Relaxed structures from a DFT study of Li on Ga's site in Ga2O3 (R-3c)

They can include metastable forms and reference structures, such as a clean host or a free molecule. Learned potentials proposed many of the starting structures, and made any amorphous part.

A periodic cell (Ga31LiO48, charge -2), relaxed in HSE06 with forces of up to 0.13 eV/Å left:
80
Lattice="-4.9855 -8.6352 0 -9.971 0 0 -4.9855 -2.8784 -8.9624" pbc="T T T"
Ga -14.954 -8.636 -8.664
Ga -9.948 -8.661 -8.637
Ga -12.493 -4.323 -8.636
Ga -7.463 -4.288 -8.637
O -8.919 -10.031 -7.886
O -14.193 -4.528 -7.886
O -6.793 -2.71 -7.886
O -14.002 -10.062 -7.842
O -16.664 -8.745 -7.842
O -11.693 -8.748 -7.845
O -14.196 -7.097 -7.842
O -9.204 -7.059 -7.835
O -11.479 -5.77 -7.836
O -6.514 -5.755 -7.843
O -9.221 -4.442 -7.835
O -11.699 -2.765 -7.844
Li -4.978 -2.873 -7.101
Ga -12.48 -7.211 -7.012
Ga -7.455 -7.206 -7.012
Ga -9.971 -2.857 -7.012
Ga -17.538 -10.122 -6.447
Ga -12.376 -10.132 -6.447
Ga -9.969 -5.758 -6.429
Ga -14.949 -5.655 -6.448
O -15.738 -10.207 -5.604
O -13.205 -8.533 -5.604
O -8.231 -8.503 -5.597
O -15.922 -7.174 -5.603
O -10.949 -7.189 -5.593
O -13.213 -5.895 -5.597
O -8.24 -5.894 -5.594
O -10.719 -4.197 -5.594
O -8.464 -2.881 -5.596
O -10.729 -10.153 -5.547
O -5.786 -4.225 -5.543
O -13.393 -2.903 -5.546
Ga -14.955 -8.637 -4.811
Ga -9.974 -8.635 -4.767
Ga -12.458 -4.317 -4.767
Ga -7.478 -4.324 -4.766
Ga -4.984 -2.881 -4.331
Ga -12.468 -7.2 -4.191
Ga -7.47 -7.202 -4.191
Ga -9.967 -2.872 -4.191
O -6.495 -8.64 -3.368
O -14.199 -7.324 -3.368
O -9.213 -7.317 -3.365
O -11.698 -5.629 -3.365
O -8.995 -4.325 -3.366
O -4.003 -4.312 -3.358
O -6.712 -3.01 -3.358
O -9.211 -1.307 -3.367
O -4.234 -1.314 -3.359
O -11.495 -8.618 -3.33
O -6.73 -5.649 -3.328
O -11.681 -3.004 -3.33
Ga -9.969 -5.759 -2.526
Ga -4.973 -5.745 -2.535
Ga -7.47 -1.456 -2.534
Ga -2.508 -1.439 -2.534
Ga -14.954 -8.637 -1.941
Ga -9.982 -8.645 -1.949
Ga -12.461 -4.303 -1.949
Ga -7.462 -4.327 -1.948
O -13.217 -8.777 -1.131
O -8.251 -8.764 -1.149
O -10.739 -7.07 -1.123
O -5.733 -7.065 -1.132
O -8.45 -5.769 -1.122
O -13.429 -5.744 -1.149
O -5.734 -4.451 -1.109
O -10.717 -4.439 -1.123
O -8.227 -2.772 -1.149
O -3.249 -2.749 -1.109
O -10.957 -1.437 -1.131
O -5.967 -1.444 -1.108
Ga -12.483 -7.19 -0.277
Ga -7.472 -7.219 -0.277
Ga -9.951 -2.866 -0.277
Ga -4.983 -2.88 -0.293

A periodic cell (Ga31LiO48, charge -1, net moment 1 μB), relaxed in HSE06 with forces of up to 0.11 eV/Å left:
80
Lattice="-4.9855 -8.6352 0 -9.971 0 0 -4.9855 -2.8784 -8.9624" pbc="T T T"
Ga -14.966 -8.637 -8.668
Ga -9.954 -8.657 -8.634
Ga -12.487 -4.336 -8.648
Ga -7.46 -4.288 -8.633
O -14.029 -10.084 -7.863
O -14.18 -4.55 -7.892
O -6.788 -2.699 -7.867
O -8.96 -10.034 -7.845
O -16.678 -8.754 -7.843
O -11.704 -8.753 -7.833
O -14.202 -7.105 -7.848
O -9.202 -7.061 -7.834
O -11.475 -5.771 -7.841
O -6.511 -5.752 -7.839
O -9.222 -4.441 -7.84
O -11.723 -2.771 -7.841
Li -4.958 -2.965 -7.243
Ga -12.486 -7.196 -7.026
Ga -7.455 -7.2 -7.016
Ga -10.004 -2.878 -7.014
Ga -12.507 -10.114 -6.527
Ga -17.54 -10.125 -6.441
Ga -9.964 -5.758 -6.435
Ga -14.956 -5.648 -6.443
O -15.745 -10.21 -5.608
O -13.221 -8.53 -5.624
O -8.221 -8.503 -5.594
O -15.92 -7.17 -5.603
O -10.94 -7.184 -5.588
O -13.216 -5.89 -5.603
O -8.237 -5.89 -5.589
O -10.726 -4.198 -5.6
O -8.474 -2.876 -5.601
O -5.773 -4.186 -5.542
O -13.433 -2.881 -5.524
O -10.843 -10.074 -5.44
Ga -14.961 -8.642 -4.809
Ga -12.456 -4.315 -4.771
Ga -7.475 -4.313 -4.78
Ga -9.896 -8.528 -4.713
Ga -12.474 -7.193 -4.209
Ga -7.433 -7.179 -4.189
Ga -9.972 -2.876 -4.19
Ga -4.946 -2.938 -4.245
O -11.488 -8.663 -3.398
O -6.492 -8.639 -3.368
O -14.193 -7.334 -3.372
O -11.694 -5.642 -3.364
O -8.983 -4.323 -3.37
O -6.696 -2.997 -3.37
O -9.212 -1.314 -3.372
O -4.234 -1.309 -3.363
O -9.184 -7.31 -3.338
O -6.712 -5.634 -3.328
O -3.984 -4.342 -3.341
O -11.685 -3.014 -3.334
Ga -9.969 -5.75 -2.525
Ga -4.965 -5.769 -2.518
Ga -7.482 -1.467 -2.526
Ga -2.495 -1.446 -2.532
Ga -14.951 -8.651 -1.946
Ga -9.973 -8.657 -1.919
Ga -12.456 -4.316 -1.938
Ga -7.459 -4.341 -1.948
O -8.219 -2.782 -1.159
O -13.211 -8.777 -1.139
O -8.241 -8.775 -1.142
O -10.75 -7.087 -1.137
O -5.727 -7.076 -1.133
O -13.43 -5.755 -1.131
O -8.453 -5.78 -1.121
O -5.732 -4.459 -1.107
O -10.715 -4.449 -1.121
O -3.247 -2.753 -1.116
O -5.966 -1.452 -1.113
O -10.955 -1.442 -1.125
Ga -12.492 -7.2 -0.264
Ga -7.461 -7.223 -0.304
Ga -9.947 -2.873 -0.278
Ga -4.975 -2.89 -0.292

A periodic cell (Ga31LiO48, charge +4), relaxed in HSE06 with forces of up to 0.41 eV/Å left:
80
Lattice="-4.9855 -8.6352 0 -9.971 0 0 -4.9855 -2.8784 -8.9624" pbc="T T T"
Ga -10.132 -8.453 -8.833
Ga -12.224 -4.258 -8.833
Ga -14.915 -8.577 -8.671
Ga -7.486 -4.28 -8.73
O -6.934 -2.658 -7.958
O -16.736 -8.715 -7.918
O -9.235 -7.056 -7.892
O -11.494 -5.684 -7.858
O -9.218 -4.449 -7.884
O -11.707 -2.647 -7.864
O -14.039 -10.004 -7.835
O -11.709 -8.695 -7.849
O -14.223 -6.932 -7.837
O -6.399 -5.636 -7.791
O -9.347 -10.938 -7.519
Ga -7.516 -7.115 -7.066
Ga -12.466 -7.126 -7.034
Ga -9.89 -2.887 -7.026
O -13.911 -3.277 -6.846
Li -5.928 -3.205 -6.703
Ga -12.49 -10.005 -6.487
Ga -17.145 -9.874 -6.454
Ga -9.981 -5.756 -6.437
Ga -15.032 -5.892 -6.248
O -13.269 -2.889 -5.751
O -8.262 -8.57 -5.736
O -13.237 -5.819 -5.662
O -10.737 -10.26 -5.6
O -15.605 -10.216 -5.571
O -13.222 -8.468 -5.607
O -15.985 -7.319 -5.586
O -10.961 -7.194 -5.62
O -8.237 -5.927 -5.64
O -10.708 -4.195 -5.61
O -8.406 -2.898 -5.621
O -5.721 -4.336 -5.39
Ga -9.955 -8.672 -4.872
Ga -14.901 -8.66 -4.698
Ga -12.34 -4.468 -4.663
Ga -7.54 -4.39 -4.739
Ga -12.429 -7.269 -4.204
Ga -7.468 -7.249 -4.18
Ga -9.942 -2.893 -4.188
Ga -5.095 -2.951 -4.073
O -4.199 -1.399 -3.476
O -11.476 -8.691 -3.383
O -6.477 -8.668 -3.353
O -9.212 -7.375 -3.446
O -3.972 -4.338 -3.357
O -11.697 -3.04 -3.402
O -14.167 -7.342 -3.347
O -11.713 -5.707 -3.33
O -6.761 -5.683 -3.333
O -9.004 -4.336 -3.347
O -6.795 -3.039 -3.322
O -9.218 -1.319 -3.317
Ga -9.943 -5.807 -2.575
Ga -5.009 -5.79 -2.618
Ga -7.495 -1.451 -2.606
Ga -2.486 -1.473 -2.592
Ga -9.923 -8.654 -2.059
Ga -14.962 -8.63 -1.893
Ga -12.493 -4.347 -1.924
Ga -7.509 -4.29 -1.921
O -8.23 -8.791 -1.231
O -10.639 -7.088 -1.198
O -5.739 -4.361 -1.196
O -5.907 -1.438 -1.207
O -5.732 -7.038 -1.093
O -13.477 -5.788 -1.05
O -8.463 -5.726 -1.111
O -10.758 -4.497 -1.13
O -3.194 -2.756 -1.134
O -10.898 -1.431 -1.055
O -13.231 -8.726 -0.994
O -8.256 -2.676 -1.039
Ga -12.314 -7.15 -0.472
Ga -7.526 -7.214 -0.364
Ga -10.031 -2.961 -0.391
Ga -4.915 -2.838 -0.329

A periodic cell (Ga31LiO48, charge +4), relaxed in HSE06 with forces of up to 0.41 eV/Å left:
80
Lattice="-4.9855 -8.6352 0 -9.971 0 0 -4.9855 -2.8784 -8.9624" pbc="T T T"
Ga -10.13 -8.465 -8.818
Ga -12.226 -4.269 -8.836
Ga -14.936 -8.572 -8.668
Ga -7.479 -4.276 -8.714
O -6.962 -2.647 -7.952
O -16.747 -8.735 -7.897
O -9.235 -7.065 -7.883
O -11.496 -5.692 -7.864
O -9.218 -4.46 -7.886
O -11.697 -2.668 -7.881
O -14.088 -10.012 -7.848
O -11.717 -8.69 -7.848
O -14.231 -6.926 -7.837
O -6.405 -5.638 -7.779
O -9.279 -10.878 -7.545
Ga -7.513 -7.135 -7.056
Ga -12.472 -7.119 -7.038
Ga -9.931 -2.912 -7.028
O -13.874 -3.279 -6.903
Li -5.884 -3.198 -6.749
Ga -12.611 -10.001 -6.567
Ga -17.188 -9.917 -6.43
Ga -9.97 -5.755 -6.442
Ga -15.039 -5.866 -6.243
O -8.274 -8.569 -5.723
O -13.24 -5.821 -5.657
O -13.275 -2.893 -5.717
O -15.619 -10.214 -5.567
O -10.832 -10.164 -5.597
O -13.241 -8.462 -5.623
O -15.987 -7.3 -5.575
O -10.961 -7.171 -5.614
O -8.23 -5.922 -5.633
O -10.698 -4.194 -5.619
O -8.428 -2.884 -5.62
O -5.718 -4.298 -5.388
Ga -9.934 -8.589 -4.81
Ga -7.531 -4.365 -4.75
Ga -14.911 -8.658 -4.701
Ga -12.333 -4.449 -4.692
Ga -12.439 -7.252 -4.211
Ga -7.443 -7.223 -4.172
Ga -9.941 -2.886 -4.188
Ga -5.026 -3.023 -4.018
O -4.212 -1.41 -3.488
O -11.461 -8.689 -3.414
O -9.191 -7.368 -3.428
O -11.697 -3.04 -3.399
O -6.769 -3.015 -3.355
O -6.478 -8.665 -3.347
O -14.162 -7.349 -3.348
O -11.7 -5.695 -3.34
O -6.747 -5.669 -3.315
O -3.949 -4.385 -3.328
O -8.992 -4.329 -3.345
O -9.213 -1.32 -3.323
Ga -9.942 -5.8 -2.57
Ga -5.004 -5.819 -2.585
Ga -2.492 -1.474 -2.592
Ga -7.488 -1.445 -2.602
Ga -9.932 -8.659 -2.034
Ga -14.95 -8.649 -1.894
Ga -12.488 -4.358 -1.919
Ga -7.503 -4.303 -1.927
O -8.231 -8.803 -1.24
O -10.652 -7.091 -1.207
O -5.737 -4.367 -1.191
O -5.904 -1.453 -1.215
O -5.721 -7.049 -1.092
O -8.462 -5.738 -1.107
O -10.756 -4.503 -1.121
O -3.191 -2.762 -1.135
O -8.25 -2.693 -1.052
O -13.202 -8.751 -1.041
O -13.473 -5.805 -1.038
O -10.891 -1.436 -1.044
Ga -12.319 -7.17 -0.456
Ga -7.518 -7.233 -0.391
Ga -10.022 -2.962 -0.386
Ga -4.91 -2.849 -0.324

A periodic cell (Ga31LiO48, charge -1, net moment 1 μB), relaxed in HSE06 with forces of up to 0.13 eV/Å left:
80
Lattice="-4.9855 -8.6352 0 -9.971 0 0 -4.9855 -2.8784 -8.9624" pbc="T T T"
Ga -14.956 -8.631 -8.685
Ga -12.359 -4.314 -8.734
Ga -9.957 -8.673 -8.636
Ga -7.458 -4.286 -8.618
O -8.914 -10.041 -7.881
O -16.65 -8.728 -7.851
O -14.095 -4.598 -7.898
O -11.684 -2.762 -7.852
O -6.791 -2.703 -7.872
O -14.003 -10.033 -7.839
O -11.698 -8.736 -7.833
O -9.206 -7.065 -7.842
O -14.183 -6.983 -7.838
O -11.465 -5.762 -7.845
O -6.485 -5.751 -7.831
O -9.214 -4.437 -7.834
Ga -12.454 -7.188 -6.999
Ga -7.472 -7.212 -7.024
Ga -9.964 -2.846 -7.013
Li -5.047 -2.777 -6.988
Ga -17.54 -10.127 -6.44
Ga -12.391 -10.11 -6.441
Ga -15.016 -5.73 -6.35
Ga -9.962 -5.745 -6.427
O -15.747 -10.214 -5.608
O -13.221 -8.515 -5.61
O -8.237 -8.508 -5.602
O -15.938 -7.212 -5.585
O -10.953 -7.176 -5.591
O -13.24 -5.885 -5.602
O -8.233 -5.896 -5.599
O -10.726 -4.197 -5.591
O -5.785 -4.223 -5.556
O -13.409 -2.905 -5.551
O -8.469 -2.871 -5.598
O -10.746 -10.154 -5.534
Ga -14.958 -8.666 -4.796
Ga -9.975 -8.632 -4.777
Ga -12.466 -4.32 -4.779
Ga -7.488 -4.319 -4.772
Ga -4.982 -2.878 -4.312
Ga -12.476 -7.202 -4.183
Ga -7.475 -7.212 -4.181
Ga -9.983 -2.886 -4.197
O -6.497 -8.647 -3.354
O -14.203 -7.33 -3.359
O -9.218 -7.32 -3.368
O -11.708 -5.629 -3.373
O -8.999 -4.328 -3.369
O -4.011 -4.313 -3.357
O -6.715 -3.021 -3.367
O -9.222 -1.313 -3.373
O -4.237 -1.311 -3.356
O -11.502 -8.62 -3.332
O -6.732 -5.653 -3.331
O -11.686 -3.002 -3.321
Ga -7.479 -1.463 -2.583
Ga -9.975 -5.764 -2.546
Ga -4.979 -5.749 -2.529
Ga -2.514 -1.437 -2.531
Ga -9.976 -8.641 -1.955
Ga -12.476 -4.312 -1.967
Ga -7.457 -4.334 -1.952
Ga -14.953 -8.628 -1.937
O -8.226 -2.769 -1.165
O -13.212 -8.79 -1.117
O -8.248 -8.766 -1.145
O -10.741 -7.073 -1.132
O -5.737 -7.066 -1.121
O -8.457 -5.758 -1.104
O -13.431 -5.747 -1.149
O -10.724 -4.456 -1.135
O -5.732 -4.456 -1.112
O -3.224 -2.751 -1.103
O -5.941 -1.468 -1.128
O -10.933 -1.427 -1.098
Ga -9.978 -2.894 -0.365
Ga -12.483 -7.183 -0.278
Ga -7.474 -7.221 -0.274
Ga -4.945 -2.908 -0.295

A periodic cell (Ga31LiO48, charge +3, net moment 1 μB), relaxed in HSE06 with forces of up to 0.34 eV/Å left:
80
Lattice="-4.9855 -8.6352 0 -9.971 0 0 -4.9855 -2.8784 -8.9624" pbc="T T T"
Ga -12.247 -4.301 -8.821
Ga -10.08 -8.578 -8.739
Ga -7.451 -4.391 -8.726
Ga -14.959 -8.656 -8.637
O -5.106 -2.745 -8.198
O -13.945 -10.118 -7.863
O -11.786 -8.733 -7.853
O -9.222 -7.098 -7.851
O -9.164 -4.454 -7.86
O -6.513 -2.71 -7.913
O -9.483 -10.213 -7.758
O -16.738 -8.849 -7.831
O -14.238 -6.987 -7.84
O -11.472 -5.72 -7.85
O -6.411 -5.727 -7.81
O -11.782 -2.761 -7.812
Ga -7.501 -7.253 -7.019
Ga -12.483 -7.129 -7.037
Ga -9.948 -2.922 -7.006
Ga -12.552 -9.964 -6.44
Ga -9.95 -5.775 -6.418
Li -5.023 -2.969 -6.43
Ga -17.404 -10.182 -6.284
Ga -15.06 -5.857 -6.255
O -8.272 -8.595 -5.66
O -13.249 -5.842 -5.671
O -8.382 -2.877 -5.661
O -15.656 -10.251 -5.587
O -13.269 -8.455 -5.6
O -15.988 -7.305 -5.574
O -10.964 -7.184 -5.611
O -8.219 -5.939 -5.61
O -10.68 -4.206 -5.605
O -10.828 -10.113 -5.522
O -5.718 -4.29 -5.46
O -13.41 -2.914 -5.478
Ga -12.411 -4.35 -4.773
Ga -7.473 -4.344 -4.791
Ga -14.953 -8.683 -4.719
Ga -9.934 -8.556 -4.749
Ga -12.465 -7.213 -4.198
Ga -7.448 -7.212 -4.159
Ga -9.953 -2.906 -4.175
Ga -4.903 -2.979 -4.054
O -11.467 -8.65 -3.391
O -9.179 -7.349 -3.358
O -11.699 -5.669 -3.37
O -8.967 -4.314 -3.353
O -6.695 -2.996 -3.357
O -4.21 -1.335 -3.351
O -6.489 -8.679 -3.348
O -14.188 -7.355 -3.35
O -6.742 -5.645 -3.338
O -3.971 -4.404 -3.285
O -11.663 -3.058 -3.329
O -9.198 -1.335 -3.342
Ga -9.959 -5.776 -2.558
Ga -5.016 -5.816 -2.558
Ga -2.462 -1.498 -2.572
Ga -7.46 -1.432 -2.609
Ga -9.897 -8.671 -1.958
Ga -7.476 -4.297 -1.954
Ga -14.948 -8.657 -1.914
Ga -12.493 -4.398 -1.943
O -5.79 -7.057 -1.173
O -5.893 -1.47 -1.165
O -13.192 -8.771 -1.07
O -8.175 -8.796 -1.102
O -10.662 -7.122 -1.128
O -8.491 -5.71 -1.121
O -10.773 -4.554 -1.116
O -5.749 -4.429 -1.127
O -3.206 -2.793 -1.12
O -10.895 -1.492 -1.081
O -13.467 -5.828 -1.047
O -8.249 -2.712 -1.04
Ga -12.365 -7.195 -0.358
Ga -7.53 -7.15 -0.401
Ga -10.02 -3.027 -0.397
Ga -4.92 -2.907 -0.296

A periodic cell (Ga31LiO48, charge +2), relaxed in DD-RSH-CAM with forces of up to 0.20 eV/Å left:
80
Lattice="-4.9855 -8.6352 0 -9.971 0 0 -4.9855 -2.8784 -8.9624" pbc="T T T"
Ga -10.074 -8.567 -8.757
Ga -12.23 -4.284 -8.837
Ga -7.468 -4.411 -8.731
Ga -14.928 -8.647 -8.641
O -14.51 -2.672 -8.107
O -9.067 -10.129 -7.884
O -16.696 -8.816 -7.86
O -9.215 -7.099 -7.863
O -11.479 -5.727 -7.855
O -9.184 -4.473 -7.861
O -6.851 -2.781 -7.854
O -13.95 -10.085 -7.819
O -11.728 -8.757 -7.828
O -14.22 -6.989 -7.835
O -6.414 -5.75 -7.819
O -11.705 -2.756 -7.85
Ga -7.502 -7.267 -7.012
Ga -12.47 -7.153 -7.027
Ga -9.926 -2.908 -7
Li -5.348 -2.955 -6.535
Ga -9.964 -5.774 -6.424
Ga -17.41 -10.19 -6.318
Ga -12.471 -9.994 -6.338
Ga -15.063 -5.871 -6.26
O -8.265 -8.594 -5.664
O -13.26 -5.855 -5.663
O -15.673 -10.248 -5.584
O -13.262 -8.466 -5.584
O -15.993 -7.309 -5.569
O -10.976 -7.194 -5.621
O -8.234 -5.944 -5.616
O -10.705 -4.208 -5.605
O -8.426 -2.894 -5.61
O -10.813 -10.19 -5.483
O -5.762 -4.322 -5.476
O -13.421 -2.915 -5.527
Ga -9.988 -8.652 -4.803
Ga -7.496 -4.367 -4.754
Ga -12.456 -4.332 -4.784
Ga -14.959 -8.687 -4.72
Ga -12.466 -7.207 -4.194
Ga -7.48 -7.236 -4.171
Ga -9.965 -2.914 -4.185
Ga -4.971 -2.905 -4.188
O -11.477 -8.615 -3.353
O -14.202 -7.34 -3.353
O -9.204 -7.349 -3.39
O -11.712 -5.651 -3.378
O -4.214 -1.33 -3.361
O -6.487 -8.676 -3.342
O -6.753 -5.675 -3.325
O -4.003 -4.352 -3.325
O -8.988 -4.33 -3.341
O -11.672 -3.033 -3.326
O -6.731 -3.036 -3.313
O -9.206 -1.333 -3.343
Ga -9.963 -5.788 -2.556
Ga -5.011 -5.786 -2.57
Ga -2.489 -1.476 -2.568
Ga -7.453 -1.43 -2.628
Ga -9.907 -8.664 -2.008
Ga -12.491 -4.371 -1.986
Ga -14.94 -8.65 -1.926
Ga -7.479 -4.297 -1.944
O -5.885 -1.475 -1.176
O -13.148 -8.754 -1.128
O -8.197 -8.797 -1.144
O -10.633 -7.101 -1.145
O -5.764 -7.078 -1.107
O -13.449 -5.805 -1.092
O -8.462 -5.726 -1.095
O -10.761 -4.537 -1.136
O -5.744 -4.436 -1.126
O -3.203 -2.786 -1.121
O -8.254 -2.705 -1.019
O -10.875 -1.461 -1.035
Ga -12.322 -7.163 -0.385
Ga -10.022 -3.022 -0.387
Ga -7.524 -7.191 -0.332
Ga -4.925 -2.902 -0.301

A periodic cell (Ga31LiO48, charge +1, net moment 1 μB), relaxed in DD-RSH-CAM with forces of up to 0.16 eV/Å left:
80
Lattice="-4.9855 -8.6352 0 -9.971 0 0 -4.9855 -2.8784 -8.9624" pbc="T T T"
Ga -10.057 -8.57 -8.779
Ga -12.202 -4.308 -8.848
Ga -14.936 -8.644 -8.649
Ga -7.441 -4.285 -8.613
O -19.502 -11.264 -8.24
O -9.046 -10.096 -7.891
O -16.718 -8.81 -7.867
O -9.209 -7.099 -7.869
O -11.727 -2.77 -7.85
O -14.032 -10.055 -7.813
O -11.709 -8.739 -7.843
O -14.23 -6.984 -7.832
O -11.482 -5.745 -7.848
O -6.412 -5.732 -7.803
O -9.207 -4.471 -7.838
O -6.87 -2.697 -7.823
Ga -7.507 -7.26 -7.012
Ga -12.478 -7.185 -7.024
Ga -9.952 -2.893 -6.992
Li -5.292 -2.932 -6.61
Ga -12.443 -10.105 -6.413
Ga -9.976 -5.766 -6.427
Ga -17.448 -10.186 -6.326
Ga -15.071 -5.871 -6.256
O -13.269 -5.871 -5.66
O -15.71 -10.254 -5.579
O -8.267 -8.584 -5.65
O -13.239 -8.515 -5.601
O -15.989 -7.317 -5.568
O -10.973 -7.195 -5.619
O -8.24 -5.946 -5.616
O -10.73 -4.216 -5.595
O -8.476 -2.916 -5.568
O -10.803 -10.207 -5.468
O -5.772 -4.311 -5.489
O -13.427 -2.929 -5.536
Ga -9.995 -8.661 -4.804
Ga -12.466 -4.342 -4.778
Ga -14.942 -8.708 -4.731
Ga -7.5 -4.371 -4.748
Ga -7.474 -7.251 -4.162
Ga -12.461 -7.222 -4.208
Ga -9.968 -2.924 -4.178
Ga -4.977 -2.899 -4.209
O -11.469 -8.622 -3.357
O -9.204 -7.351 -3.39
O -14.192 -7.349 -3.369
O -11.711 -5.656 -3.387
O -6.482 -8.682 -3.332
O -6.75 -5.674 -3.338
O -8.993 -4.343 -3.321
O -4.007 -4.347 -3.338
O -11.674 -3.032 -3.316
O -6.739 -3.044 -3.312
O -9.211 -1.338 -3.341
O -4.205 -1.336 -3.35
Ga -5.003 -5.79 -2.58
Ga -7.455 -1.432 -2.643
Ga -9.966 -5.798 -2.546
Ga -2.483 -1.474 -2.515
Ga -9.899 -8.661 -2.003
Ga -12.487 -4.352 -1.991
Ga -14.933 -8.641 -1.901
Ga -7.48 -4.314 -1.926
O -13.12 -8.767 -1.153
O -10.657 -7.1 -1.157
O -5.863 -1.483 -1.174
O -8.202 -8.792 -1.136
O -5.751 -7.047 -1.145
O -13.436 -5.787 -1.13
O -8.45 -5.749 -1.084
O -10.757 -4.534 -1.131
O -5.727 -4.423 -1.133
O -3.174 -2.778 -1.097
O -8.257 -2.712 -1.009
O -10.872 -1.445 -1.029
Ga -12.348 -7.157 -0.383
Ga -10.037 -3.011 -0.379
Ga -7.492 -7.227 -0.255
Ga -4.878 -2.899 -0.297

A periodic cell (Ga31LiO48), relaxed in DD-RSH-CAM with forces of up to 0.21 eV/Å left:
80
Lattice="-4.9855 -8.6352 0 -9.971 0 0 -4.9855 -2.8784 -8.9624" pbc="T T T"
Ga -14.931 -8.618 -8.662
Ga -9.958 -8.621 -8.663
Ga -7.458 -4.255 -8.649
Ga -12.354 -4.249 -8.637
O -8.867 -9.95 -7.934
O -16.638 -8.663 -7.873
O -9.177 -7.034 -7.857
O -11.59 -2.672 -7.921
O -6.831 -2.677 -7.889
O -13.995 -10.025 -7.843
O -11.688 -8.727 -7.834
O -14.205 -6.955 -7.84
O -11.467 -5.744 -7.827
O -6.401 -5.664 -7.825
O -9.195 -4.438 -7.849
O -13.776 -4.038 -7.178
Li -5.103 -2.617 -7.125
Ga -12.471 -7.195 -7.006
Ga -7.445 -7.157 -7.007
Ga -9.924 -2.855 -7.016
Ga -17.436 -10.033 -6.611
Ga -12.404 -10.122 -6.437
Ga -9.97 -5.781 -6.445
Ga -14.985 -5.694 -6.306
O -13.337 -3.25 -6.038
O -15.759 -10.22 -5.625
O -13.227 -8.553 -5.605
O -8.219 -8.558 -5.62
O -15.945 -7.203 -5.58
O -10.945 -7.223 -5.6
O -13.23 -5.976 -5.561
O -8.246 -5.928 -5.605
O -10.709 -4.228 -5.6
O -8.482 -2.892 -5.585
O -10.734 -10.216 -5.528
O -5.835 -4.256 -5.44
Ga -14.968 -8.673 -4.785
Ga -9.959 -8.673 -4.796
Ga -12.416 -4.444 -4.763
Ga -7.554 -4.369 -4.732
Ga -12.484 -7.264 -4.193
Ga -7.48 -7.234 -4.18
Ga -9.993 -2.889 -4.212
Ga -5.162 -2.921 -4.214
O -6.511 -8.669 -3.356
O -14.22 -7.357 -3.351
O -9.225 -7.359 -3.376
O -11.721 -5.665 -3.381
O -4.026 -4.307 -3.43
O -11.746 -3.019 -3.417
O -4.241 -1.39 -3.426
O -11.504 -8.654 -3.324
O -6.77 -5.666 -3.306
O -9.029 -4.331 -3.34
O -6.817 -3.016 -3.273
O -9.247 -1.333 -3.349
Ga -2.545 -1.452 -2.554
Ga -9.988 -5.792 -2.544
Ga -5.008 -5.764 -2.545
Ga -7.524 -1.425 -2.498
Ga -9.995 -8.64 -1.959
Ga -12.503 -4.311 -2.004
Ga -14.981 -8.633 -1.938
Ga -7.488 -4.311 -1.9
O -8.257 -8.773 -1.173
O -10.737 -7.054 -1.16
O -13.458 -5.727 -1.201
O -10.77 -4.473 -1.171
O -13.232 -8.782 -1.089
O -5.746 -7.06 -1.125
O -8.477 -5.741 -1.09
O -5.739 -4.429 -1.119
O -3.225 -2.75 -1.137
O -5.958 -1.451 -1.113
O -10.925 -1.445 -1.079
O -8.277 -2.711 -1.004
Ga -12.484 -7.148 -0.362
Ga -10.05 -2.978 -0.379
Ga -7.479 -7.207 -0.275
Ga -4.949 -2.877 -0.293

A periodic cell (Ga31LiO48, charge -1, net moment 1 μB), relaxed in DD-RSH-CAM:
80
Lattice="-4.9855 -8.6352 0 -9.971 0 0 -4.9855 -2.8784 -8.9624" pbc="T T T"
Ga -12.329 -4.294 -8.762
Ga -14.949 -8.631 -8.674
Ga -9.96 -8.67 -8.646
Ga -7.453 -4.288 -8.622
O -8.902 -10.02 -7.883
O -16.651 -8.723 -7.851
O -11.475 -5.756 -7.851
O -14.072 -4.54 -7.92
O -11.675 -2.751 -7.856
O -6.809 -2.701 -7.873
O -14.004 -10.039 -7.837
O -11.698 -8.737 -7.833
O -9.21 -7.061 -7.845
O -14.2 -7.003 -7.846
O -6.476 -5.749 -7.815
O -9.211 -4.443 -7.833
Ga -12.468 -7.189 -7.01
Ga -7.482 -7.217 -7.016
Ga -9.962 -2.848 -7.007
Li -5.049 -2.735 -6.976
Ga -17.535 -10.123 -6.441
Ga -12.399 -10.109 -6.446
Ga -9.97 -5.744 -6.432
Ga -15.045 -5.753 -6.338
O -15.743 -10.215 -5.605
O -13.226 -8.509 -5.608
O -8.244 -8.507 -5.599
O -15.951 -7.226 -5.574
O -10.963 -7.175 -5.598
O -13.255 -5.872 -5.631
O -8.239 -5.899 -5.6
O -10.733 -4.196 -5.593
O -8.472 -2.874 -5.596
O -10.755 -10.155 -5.529
O -5.786 -4.239 -5.538
O -13.402 -2.889 -5.533
Ga -14.958 -8.672 -4.782
Ga -9.984 -8.633 -4.773
Ga -12.473 -4.317 -4.779
Ga -7.492 -4.323 -4.764
Ga -4.983 -2.88 -4.317
Ga -12.475 -7.204 -4.194
Ga -7.479 -7.217 -4.18
Ga -9.984 -2.891 -4.201
O -14.201 -7.33 -3.363
O -9.222 -7.323 -3.368
O -11.711 -5.63 -3.383
O -9.001 -4.332 -3.369
O -4.006 -4.317 -3.359
O -6.718 -3.024 -3.368
O -9.221 -1.315 -3.371
O -4.239 -1.307 -3.354
O -6.497 -8.652 -3.345
O -11.502 -8.623 -3.337
O -6.734 -5.658 -3.328
O -11.684 -3.003 -3.319
Ga -7.478 -1.465 -2.59
Ga -9.979 -5.766 -2.534
Ga -4.978 -5.752 -2.523
Ga -2.516 -1.442 -2.525
Ga -9.969 -8.639 -1.966
Ga -12.474 -4.313 -1.978
Ga -7.456 -4.337 -1.957
Ga -14.95 -8.633 -1.936
O -13.429 -5.744 -1.153
O -8.217 -2.771 -1.165
O -13.204 -8.785 -1.12
O -8.241 -8.771 -1.148
O -10.736 -7.074 -1.133
O -5.731 -7.069 -1.117
O -8.454 -5.761 -1.105
O -10.724 -4.462 -1.14
O -5.728 -4.457 -1.115
O -3.219 -2.752 -1.102
O -5.928 -1.467 -1.133
O -10.913 -1.435 -1.077
Ga -9.959 -2.92 -0.35
Ga -12.477 -7.17 -0.274
Ga -7.474 -7.222 -0.27
Ga -4.939 -2.911 -0.292
